First-principles data

At the PBEsol level, CoPt3 (Pm-3m) (-0.5% strain applied along the [001] axis) shows a net moment of 0.7 μB per atom. Measurements on unstrained Co0.25Pt0.75 (Pm-3m) find a saturation moment per atom of 0.7 μB.
According to PBEsol, Pt4Cd3Al (I4/mmm) has a volume of 16 Å³ per atom.
According to r2SCAN, Mg2Ni10As3P (C2) (+3% biaxial strain in the (010) plane) has a calculated band gap of 0.0 eV.
At the PBEsol level, CsRbSn2O3 (R-3m) (sheared by +3.6% between the [1-100] and [0001] axes) (remark: doubtful: the result may have an error that comes from the set-up or the analysis) shows a mean electron mass of 0.28 electron masses.
According to r2SCAN, zinc blende carborundum has an energy of formation of -0.4 eV per atom. In experiments on SiC (F-43m), the formation enthalpy is -65.3 kJ/mol (β, cubic, 298 K).
According to r2SCAN+rVV10, YPt2Ge2 (P4/nmm) has a volume of 18 Å³ per atom.
According to PET-OMat-S (machine-learned potential), Ni3Ag2IrCu9 (Cm) has a shear modulus (Hill average) of 55.23 GPa, a Young's modulus (Hill average) of 147.7 GPa, a Poisson's ratio (Hill average) of 0.337, a longitudinal speed of sound in a polycrystal of 4.725 km/s, a transverse speed of sound in a polycrystal of 2.345 km/s and an elastic Debye temperature of 335.5 K.
At the LAK level, CoNi3Ge2 (P4mm) (biaxial ε∥ = +2.4%, (001) plane) shows a volume of 13 Å³ per atom.
According to PBEsol, Fe2Mn3Pt (P-3m1) ((0001) biaxial strain, ε∥ = -3.6%, ε⊥ = 0) has a calculated band gap of 0.0 eV.
At the vdW-DF2 level, HfTiNi2Cu2In2 (I-4) shows a calculated band gap of 0.0 eV.
At the DSH level, LiBi2NbO6 (P21/c) shows a calculated smallest direct gap of 3.942 eV.
At the r2SCAN level, Np2Se5 (P4_2/nmc) (remark: doubtful: the k-mesh, or the interpolation on it, may be too coarse) shows a net moment of 0.9 μB per atom.